{"formula": "Bi2Ni2TiMg", "sg": "I-42d, No. 122", "case": "calculated at 600 K", "xc": "DFT (r2SCAN)", "wavenumber below which modes carry 50% of the heat in a polycrystal with 100 nm grains [1/cm]": 58, "wavenumber below which modes carry 90% of the heat in a polycrystal with 100 nm grains [1/cm]": 95}
{"formula": "PdCs2C2", "sg": "P-3m1, No. 164", "xc": "DFT (r2SCAN)", "remark": "without LO-TO splitting", "highest Γ-point phonon frequency [1/cm]": 1860, "experimental value": "highest zone-centre phonon 1841 cm⁻¹ (powder, Raman)"}
{"formula": "CrB-type RuTh", "xc": "DFT (r2SCAN)", "temperature coefficient of resistivity at 300 K [% per K]": 0.34, "resistivity ρ at T = 77 K [μΩ-cm]": 6.0, "electrical resistivity ρ at 300 K of a 8 nm wire oriented along the most favourable of the three axes [μΩ-cm]": 34, "current-weighted electron mean free path at 300 K [nm]": 5.7, "Drude relaxation time at 300 K [fs]": 9.3, "electronic thermal conductivity LσT at 300 K (Wiedemann–Franz) [W/m-K]": 25}
{"formula": "AgCuPO4", "sg": "P21/c", "xc": "DFT (r2SCAN)", "total magnetic moment per atom [μB/atom]": 0.00}
{"formula": "CdAg2SiSeS3", "sg": "Cm, No. 8", "case": "calculated at 300 K", "xc": "DFT (r2SCAN)", "lattice thermal conductivity (k_L) [W/m-K]": 0.53, "lattice thermal conductivity κ_l in the absence of isotopic disorder [W/m-K]": 0.54, "κ_lat (grain size 100 nm) [W/m-K]": 0.45, "lattice thermal diffusivity [mm²/s]": 0.33, "C_V per unit volume [MJ/(m³ K)]": 1.63, "C_v-weighted anharmonic phonon linewidth as % of frequency": 6.6}
{"formula": "Ni2SiO4", "sg": "Fd-3m", "xc": "r2SCAN+U", "Ni RMS displacement per axis at 298 K [Å]": 0.060, "Si RMS displacement per axis at 298 K [Å]": 0.053, "O RMS displacement per axis at 298 K [Å]": 0.064}
{"formula": "FeCoF6", "sg": "P-1, No. 2", "xc": "r2SCAN+U and HSE06", "band center of the strongest IR absorption [1/cm]": 505, "maximum IR mode intensity [km/mol]": 925, "ΣI_IR [km/mol]": 3722, "maximum polar LO phonon wavenumber [1/cm]": 678}
{"formula": "ordered SnSe0.5S1.5", "sg": "Cm, No. 8", "xc": "r2SCAN+rVV10 and r2SCAN", "remark": "signs depend on the cell's orientation", "piezoelectric strain constant d31 [pC/N]": 0.6, "piezoelectric strain constant d32 [pC/N]": 0.7, "piezoelectric strain constant d33 [pC/N]": -1.9, "piezoelectric strain constant d35 [pC/N]": -1.6}
{"formula": "CaSr2O3", "sg": "P-3m1, No. 164", "case": "hole transport", "xc": "r2SCAN + SOC", "S (300 K, doping 1e+18 cm⁻³) [μV K⁻¹]": 671, "S (300 K, doping 1e+19 cm⁻³) [μV K⁻¹]": 474, "S (300 K, doping 1e+20 cm⁻³) [μV K⁻¹]": 283, "S (300 K, doping 1e+21 cm⁻³) [μV K⁻¹]": 132}
{"formula": "ZrSiSe", "sg": "P4/nmm", "xc": "DFT (r2SCAN)", "free-carrier plasma frequency [eV]": 2.0, "⟨v_F²⟩^(1/2) [×10⁶ m/s]": 0.64, "Allen–Dynes logarithmically averaged phonon energy [meV]": 23, "coupling-weighted RMS phonon energy [meV]": 29, "electron-phonon coupling constant λ times mean square phonon energy [meV²]": 67, "median phonon energy weighted by α²F(ω)/ω [meV]": 27}
{"formula": "ordered Cd0.75Zn0.25Te", "sg": "P-43m, No. 215", "xc": "HSE06 + SOC", "ratio of electrical conductivity to relaxation time at 900 K without doping [×10¹⁸ per Ω m s]": 0.00069}
{"formula": "Al2FeO4", "sg": "I4_1/amd, No. 141", "xc": "r2SCAN+U", "remark": "without LO-TO splitting", "highest Γ-point phonon frequency [1/cm]": 784}
{"formula": "A15 IrNb3", "xc": "DFT (r2SCAN)", "free-carrier plasma frequency [eV]": 4.2, "⟨v_F²⟩^(1/2) [×10⁶ m/s]": 0.46, "spin-summed Fermi-level DOS [per eV per atom]": 0.54, "λ_e-ph": 0.48, "transport e-ph coupling strength (λ_tr)": 0.49, "phonon energy at which the cumulative transport electron-phonon coupling reaches half its total [meV]": 18}
{"formula": "CuGdO2", "sg": "P6_3/mmc, No. 194", "xc": "DFT-PBEsol", "ε_∞": 5.38, "ε_ionic": 6.97, "refractive index (RI)": 2.32, "birefringence magnitude": 0.114, "R (below E_g)": 0.158, "electronic contribution to the polarizability [Å³ per formula unit]": 8.89}
{"formula": "beta-K2CO3", "case": "hole transport", "xc": "r2SCAN + SOC", "remark": "The holes are so heavy that they may hop rather than move in bands, which the calculation assumes", "S (900 K, doping 1e+18 cm⁻³) [μV K⁻¹]": 836, "S (900 K, doping 1e+19 cm⁻³) [μV K⁻¹]": 638, "S (900 K, doping 1e+20 cm⁻³) [μV K⁻¹]": 439, "S (900 K, doping 1e+21 cm⁻³) [μV K⁻¹]": 238}
{"formula": "CoLa3SiS7", "sg": "P6_3, No. 173", "xc": "r2SCAN and HSE06", "band center of the strongest IR absorption [1/cm]": 270, "maximum IR mode intensity [km/mol]": 1130, "ΣI_IR [km/mol]": 5586, "maximum polar LO phonon wavenumber [1/cm]": 571}
{"formula": "Ir2SrGe2", "sg": "I4/mmm, No. 139", "xc": "PBEsol + SOC", "highest phonon energy ħω_max [meV]": 31}
{"formula": "TaCu3Te2Se2", "sg": "Cmm2, No. 35", "xc": "r2SCAN+rVV10", "highest lattice vibrational frequency [1/cm]": 279, "maximum ω_LO(Γ) [1/cm]": 279, "mean phonon frequency [1/cm]": 143, "Debye temperature Θ_D based on the mean phonon frequency ⟨ω⟩ [K]": 275, "largest gap in the phonon spectrum [1/cm]": 31, "zero-point energy [meV per atom]": 26.6}
{"formula": "CoBr2", "sg": "P-3m1", "xc": "r2SCAN+U+rVV10", "E_f [eV/atom]": -0.68, "experimental value": "formation enthalpy -55.5 kcal/mol (298 K)"}
{"formula": "SnInTe", "sg": "R-3m, No. 166", "case": "calculated at 600 K", "xc": "r2SCAN+rVV10", "lattice contribution to the thermal conductivity along a within one grain of size 100 nm [W/m-K]": 1.7, "lattice thermal conductivity along the b axis within a single 100 nm grain [W/m-K]": 1.7, "lattice thermal conductivity κ_L of an individual 100 nm crystallite along the c axis [W/m-K]": 0.34}
{"formula": "CuYS2", "sg": "P2_12_12_1, No. 19", "xc": "DFT (r2SCAN)", "remark": "signs depend on the cell's orientation", "ionic contribution to the clamped EO tensor element r63 [pm/V]": 2.27, "ionic contribution to the clamped EO tensor element r52 [pm/V]": 1.85, "ionic contribution to the clamped EO tensor element r41 [pm/V]": 0.86}
{"formula": "TiHf2Mg3N6", "sg": "C2/m, No. 12", "xc": "HSE06 + SOC", "Seebeck coefficient α (undoped, direction of maximum σ, T = 900 K) [μV K⁻¹]": -395, "undoped Seebeck coefficient along the second-best conducting direction at 900 K [μV K⁻¹]": -265, "intrinsic S at T = 900 K along the principal axis with the smallest σ [μV K⁻¹]": -321}
{"formula": "SnIn4S8", "sg": "R3m, No. 160", "xc": "DFT (r2SCAN)", "E_f [eV/atom]": -0.68}
{"formula": "Rb3TaO8", "sg": "I-42m, No. 121", "xc": "DFT (r2SCAN)", "n (E ⊥ c)": 1.613, "refractive index for polarisation parallel to the c-axis": 1.625}